Computed values

lead(II) selenide, sheet, biaxially strained in plane by +2% by GFN1-xTB (tight binding) (remark: without LO-TO splitting) → highest-frequency Γ mode without LO–TO splitting 201 cm^-1
B2 HfRu [Pm-3m] by r2SCAN+rVV10 → DOS near E<sub>F</sub> (about ±0.2 eV) 0.180 states/eV per atom, average electron speed at the Fermi level 8.021 10⁵ m/s, isotropic shear modulus μ (Hill approximation) 112.0 GPa, isotropic Young's modulus in the Voigt–Reuss–Hill (VRH) scheme 286.6 GPa, C<sub>11</sub> 421.8 GPa, C<sub>12</sub> 113.5 GPa
CaMgB<sub>8</sub> [Pmn2<sub>1</sub>] by PET-OMat-S (machine-learned potential) → bulk elastic modulus 149 GPa
β-antimony(III,V) oxide, +1.5% uniaxial strain parallel to [100] by GGA-PBEsol → calculated lowest direct bandgap 2.308 eV; vs expt.: unstrained SbO2 (Pna21): band gap = 3.26 eV (powder, UV-vis absorption at room temperature)
Na<sub>2</sub>Cu<sub>2</sub>TeO<sub>6</sub> [C2/m], +0.5% uniaxial strain parallel to [001] by GGA-PBEsol → maximum local spin moment 0.543 μ_B, E<sub>strained</sub> − E<sub>unstrained</sub> 0.086 meV/atom, longitudinal stress in uniaxial tension (+) or compression (−) 0.484 GPa
NiRu [P4/mmm] by GGA-PBE → mean atomic volume 12.5 Å³/atom
LAH [I4<sub>1</sub>/a], -1% uniaxial strain parallel to [001] by HSE06@PBE → calculated lowest direct bandgap 4.905 eV
Ga<sub>2</sub>NP [R3m] by GGA-PBE → density ρ 4.744 g/cm³, nearest-neighbor distance averaged over all atoms 2.089 Å, unit cell dimension a 3.559 Å, cell length c 17.66 Å, average distance from the P site to its 4 nearest neighbors 2.299 Å
InGa<sub>2</sub>Al<sub>2</sub>As<sub>5</sub> [Cm], +2% uniaxial strain parallel to [010] by GGA-PBE → first-shell As bond distance (max.) 2.662 Å, mean strain normal to the load axis -0.482 %
B6Sb [R-3m] by GGA-PBE → min. optical phonon freq. at Γ (imag. as negative) 160.8 cm^-1, average high-frequency dielectric constant 8.464, n<sub>∞</sub> (orientational average) 2.909, linear birefringence (e-ray index minus o-ray index) 0.074
CuFeCl<sub>4</sub> [Cmmm] by AM05 (remark: doubtful: it relaxed to a cell whose proportions differ from the given one's by over 8%) → mean atomic volume 21.9 Å³/atom
GeSi2 [P-3m1], -1.2% uniaxial strain along [1-100] by GW (G0W0@PBE) (remark: doubtful: the k-points may have missed a band edge, or a crossing of bands) → calculated E<sub>gap</sub> 0.86 eV